Computed values

Formula  Space group  Case  Functional  Calculated smallest direct gap [eV]  measured
CsRbGa6  Cm  +5.4% shear strain between [010] and [100]  revPBE  0.493  -
Rb3Cl2Br  P-6m2  -  PBE+D3(BJ)  4.424  -
InGaAs2  P3m1  ε_biax = -1.5% in the (0001) plane  r²SCANh  0.343  unstrained Ga0.5In0.5As (alloy, F-43m): band gap 0.81 eV
ScInAl4N6  Cm  ε_biax = +1.5% in the (010) plane  HSEsol  4.110  -
Cu2GaAlO4  P2/m  -  WC  1.452  -
Mn2PI  R-3m  -  PBE  0.773  -
monoclinic HfO2  P21/c  -  AM05  4.072  smallest direct gap 5.61 eV (monoclinic, powder, 300 K, diffuse reflectance)
W3MoS8  Pmm2  ε_biax = -1.5% in the (010) plane  HSE06@PBE  1.842  Mo0.25W0.75S2 (alloy, P63/mmc): optical gap 1.9 eV (1 layer, reflectance contrast at room temperature)